Crystal, Space group, System, lab value, Theory, Remark, Result
AlB3N4, Imm2, at 4.5 GPa, -, GFN1-xTB (tight binding), -, softest optical mode frequency at q = 0 (negative if unstable) -323.8 cm-1
MnFePtNi, P4mm, -, -, revTPSS, -, net magnetization 1.88 μB per atom
Rb2SnF6 (rubidium hexafluorostannate), P-3, +1.8% shear strain between [0001] and [1-100], -, PBE, -, calculated bandgap energy 5.18 eV
PCoO3, P4mm, at 5 GPa, -, PBE, -, density of states N(E) averaged over approximately EF ± 0.2 eV 0.472 states/eV per atom
hexagonal boron nitride, -, +2% uniaxial strain along [11-20], "BN (hexagonal (h-BN), P63/mmc): smallest direct gap = 6.4 eV (film, 300 K, photocurrent spectroscopy)", LDA, -, calculated Eg^dir 3.327 eV
ZrPt3Si3Ge, Pm, "+2% biaxial strain in the (001) plane, other dimensions held", -, LAK, -, density of states N(E) averaged over approximately EF ± 0.2 eV 0.402 states/eV per atom
LaSb5O12, R-3m, -, "a = 7.271, c = 16.467 Å (single crystal, 295 K, single-crystal XRD)", PBEsol, -, lattice parameter a 7.320 Å; c 16.50 Å; crystallographic density Dx 6.115 g/cc; average nearest-neighbour interatomic distance 2.030 Å; minimum distance from O to its nearest neighbors 1.991 Å; d_max from O to its first coordination shell 1.993 Å
SnGeO4, P21/c, -, -, PBEsol, -, minimum distance from Ge to its nearest neighbors 1.861 Å; d_max from Ge to its first coordination shell 1.977 Å
RbLiTa2O6, Fm-3m, at 2.5 GPa, -, PET-OMat-S (machine-learned potential), -, softest optical mode frequency at q = 0 (negative if unstable) -203.5 cm-1
InAl5, C2/m, -, -, SevenNet-l3i5 (machine-learned potential), -, GH 6.75 GPa; isotropic Young's modulus in the Voigt–Reuss–Hill (VRH) scheme 19.50 GPa; νH 0.445; isotropic aggregate VP 4.267 km s⁻¹; transverse wave speed cT in a polycrystalline solid 1.345 km s⁻¹; Debye temperature derived from elastic moduli 172.3 K
α-PbO2-type titanium dioxide, -, -, "TiO2 (Pbcn): band gap = 3.18 eV (powder, nanostructure, valence-loss EELS and UV-VIS diffuse reflectance)", SCAN, -, calculated bandgap energy 3.01 eV
Zn6S2Se3Te, P3m1, -, -, PET-MAD-S 1.6 (machine-learned potential), -, C44 25.07 GPa; νH 0.295; isotropic aggregate VP 4.487 km s⁻¹; transverse wave speed cT in a polycrystalline solid 2.421 km s⁻¹; Debye temperature derived from elastic moduli 284.6 K
fluorite-type platinum dialuminide, Fm-3m, -, -, WC, -, density of states N(E) averaged over approximately EF ± 0.2 eV 0.391 states/eV per atom; average vF 9.928 10⁵ m/s; GH 39.18 GPa; isotropic Young's modulus in the Voigt–Reuss–Hill (VRH) scheme 107.0 GPa; C11 178.2 GPa; C12 108.9 GPa
In2AlN3, I-4m2, -, -, PBE, -, volume per atom 14.1 A^3/atom
BaCl2 (barium chloride), P-62m, -2% uniaxial strain along [0001], -, PBEsol, without LO-TO splitting, ω_max(Γ) 221 cm-1
ZnHgSeTe, R3m, -, -, PBE+D3(BJ), -, volume per atom 28.3 A^3/atom
InAlB2N4, Pm, -, -, GLLB-SC, -, electron effective mass 0.39 mₑ
HfZrTi2O8, Pm, -1.5% uniaxial strain along [010], -, WC, -, calculated bandgap energy 2.82 eV
Ga4PAs3, P3m1, at 3 GPa, "Ga4PAs3 (alloy, F-43m): band gap = 1.72 eV (film, photoluminescence)", HSE06@PBE, -, calculated bandgap energy 1.43 eV
CrAsSe4, -, "atomically thin sheet, +3% biaxial strain in its plane", -, LDA, -, density of states N(E) averaged over approximately EF ± 0.2 eV 0.597 states/eV per atom; spin polarisation near the Fermi level 28.38 %; maximum site-projected spin moment 2.071 μB
B2 AuZn, Pm-3m, -, volume = 15.48 Å³/atom (diffraction), PBEsol, -, volume per atom 15.3 A^3/atom
SiSn, F-43m, -, -, GW (G0W0 from LDA), -, calculated Eg^dir 1.143 eV
CuIr3Ni2, P3m1, -, -, PET-OMat-S (machine-learned potential), without LO-TO splitting, ω_max(Γ) 264 cm-1
LaYGa2O6, R32, -1% uniaxial strain along [0001], -, PET-OMat-S (machine-learned potential), -, strain energy Es 0.826 meV atom⁻¹; uniaxial stress (tension positive) -2.264 GPa
WMoN2, Pmma, "+3% uniaxial strain along [010], other dimensions held", -, r2SCAN, -, average nearest-neighbour interatomic distance 2.189 Å; minimum distance from Mo to its nearest neighbors 2.212 Å; d_max from Mo to its first coordination shell 2.214 Å
Tl2VCS, P-6m2, -, -, PBE, -, lattice parameter a 3.532 Å; c 9.478 Å; crystallographic density Dx 8.168 g/cc; average nearest-neighbour interatomic distance 2.499 Å
Ge2Si, Imm2, -, -, r2SCAN, -, hole conductivity effective mass (directional harmonic mean) 0.129 mₑ
ZrGeC2, P63mc, at 6 GPa, -, HSE06, -, calculated bandgap energy 1.74 eV
Ba2ScTaO6, P4/mmm, -2.4% biaxial strain in the (001) plane, -, r2SCAN, -, softest optical mode frequency at q = 0 (negative if unstable) 87.58 cm-1; average high-frequency dielectric constant 4.651; directionally averaged long-wavelength refractive index 2.157
CrAl2B2, Imm2, -, -, PET-OMat-S (machine-learned potential), -, heat of formation 0.09 eV/atom
Ba4InNbO8, C2/m, at 3 GPa, -, r2SCAN, -, d_max from In to its first coordination shell 2.196 Å; relative change in volume ΔV/V0 -2.534 %
Ru3Ir, Pmm2, -, -, LAK, doubtful: it includes the strain energy of another functional's geometry, heat of formation -0.06 eV/atom